Computed values

Crystal & Symmetry & System & Theory & Remark & Result & experiment \\
\hline
LuAlO3 & R-3c & - & PBE & - & density 8.264 g cm⁻³; mean NN distance 1.955 Å; cell parameter a 5.254 Å; c-axis length 12.61 Å & LuAlO3 (perovskite, Pnma): density = 8.34 g/cm³ (single crystal) \\
4H-tin disulfide & - & sheet, N = 2 layers & MACE-MPA-0+D3(BJ) (machine-learned potential) & - & cleavage energy E$_{cl}$ 0.4 J m-2 & - \\
rhombohedral ordered Ga$_{0.4}$Al$_{0.6}$As$_{0.8}$Sb$_{0.2}$ & R3m & - & optB88-vdW & doubtful: it includes the strain energy of another functional's geometry & formation energy from the elements -0.4 eV per atom & - \\
B2 MgSc & Pm-3m & (110) surface, 12.6 Å film & PBEsol & - & DOS at E$_{F}$ 1.326 states/eV per atom & - \\
Ge (germanium) & - & - & LDA & - & mean atomic volume 22 A^3/atom & volume = 22.63 Å³/atom (diffraction) \\
monoclinic NbCoO$_{4}$(100) & C2/m & slab thickness = 11.5 Å & PBEsol & doubtful: the cells may differ in a second way, such as a distortion that only some of them made, so their differences needn't come from the stated change & surface energy σ 1.6 J m-2 & - \\
orthorhombic ordered ZnS$_{0.4}$Se$_{0.2}$Te$_{0.4}$(010) & Imm2 & slab thickness = 6.2 Å & PBE & - & mean NN distance 2.438 Å; distance between the top and bottom atomic planes of the slab 4.765 Å; minimum nearest-neighbour distance 2.313 Å & - \\
trigonal Re$_{2}$BiCsO$_{8}$ & P$\bar{3}$m1 & - & LAK & - & density of electronic states g(E) within roughly 0.4 eV on either side of the Fermi level 0.479 states/eV per atom & - \\
Bi2ScFeO6 & R3 & - & LDA & - & net spin moment 0.5 Bohr magnetons per atom & - \\
1T-hafnium disulfide & P$\bar{3}$m1 & sheet, N = 3 layers & PBE+D3(BJ) & - & calculated bandgap 1.1 eV & bulk HfS2 (P-3m1): band gap = 1.96 eV \\
cubic NbO (niobium monoxide) & Pm$\bar{3}$m & neutral V$_{\mathrm{Nb}}$, Nb-rich environment, 24 atoms per supercell & LDA & doubtful: it includes the strain energy of another functional's geometry & defect formation energy 2.4 eV & - \\
monoclinic AlNbO4 & C2/m & (100) surface, 17.4 Å film & HSE06@PBE & - & calculated bandgap 5.2 eV & - \\
rhombohedral CrAgSeTe(11$\bar{2}$0) & R3m & slab thickness = 4.3 Å & PET-OMat-S (machine-learned potential) & - & surface energy σ 0.2 J m-2 & - \\
KYF4 & - & (11-20) film, about 8 Å thick (on the ordered crystal's own axes), with Cs for the outermost K & PBE & - & mean NN distance 2.285 Å; z$_{max}$ − z$_{min}$ of the atomic positions 7.209 Å; separation between a replacement atom and the closest atom in the rest of the thin film 2.971 Å & - \\
montroydite (HgO) & Pnma & N substituting for O, 1 in 16 & PBE+D3 & - & total spin magnetic moment of the cell 1 μB; largest local magnetic moment (spin contribution) 0.852 μB & - \\
orthorhombic SnHfS$_{4}$ & Imma & Br$_{\mathrm{S}}$ (next to 2 Hf and 1 Sn), sublattice concentration 1/16 & r2SCAN & - & calculated widest band gap in the vicinity of the Fermi level 0.790 eV; calculated highest occupied to lowest unoccupied eigenvalue gap 0.000 eV & - \\
trigonal Sn$_{2}$TiSe$_{6}$ & P$\bar{3}$m1 & Sb$_{\mathrm{Sn}}$, sublattice concentration 1/8 & PET-OMat-S (machine-learned potential) & doubtful: it includes the strain energy of another functional's geometry & substitutional energy 0.6 eV & - \\
Cu3Sn & P63/mmc & - & PBE+D3(BJ) & doubtful: it includes the strain energy of another functional's geometry & formation energy from the elements 0.0 eV per atom & Cu3Sn (phase not stated): formation enthalpy = -0.087 eV/atom (298 K) \\
tetragonal Al$_{2}$NiTa(100) & I$\bar{4}$m2 & slab thickness = 5.6 Å & LDA & - & work function Φ 4.5 eV & - \\
monoclinic Sn$_{3}$HfS$_{8}$ & Cm & Bi$_{\mathrm{Sn}}$ (site 3 of 3), sublattice concentration 1/6 & r2SCAN+D3(BJ) & doubtful & substitutional energy 1.5 eV & - \\
TiCoCu2 & Pmmm & - & PBEsol & doubtful: it includes the strain energy of another functional's geometry & formation energy from the elements 0.0 eV per atom & - \\
monoclinic Ga$_{2}$GeSiO$_{7}$(010) & Cm & slab thickness = 12.2 Å & PBE+D3(BJ) & - & electron affinity (EA) 5.4 eV & - \\
HfSiO4 & F-43m & (110) surface, 8.8 Å film & HSE06 & - & calculated E$_{g}$^dir 1.781 eV & - \\
tetragonal RuHfCaSrO$_{6}$ & I$\bar{4}$ & - & PBE+rVV10L & - & density of electronic states g(E) within roughly 0.4 eV on either side of the Fermi level 0.294 states/eV per atom; spin polarisation near the Fermi level -76.37 %; largest local magnetic moment (spin contribution) 1.401 μB & - \\